How well do first-principles methods describe Yb3Ag2 (P4/mbm)?

Volume. Calculations give 26.57 Å³/atom with r2SCAN. Experiment gives 28.49 Å³/atom (diffraction).

Density. Calculations give 9.19 g/cm³ with r2SCAN. Measurements give 8.56 g/cm³ (U3Si2 type, X-ray density, X-ray diffraction).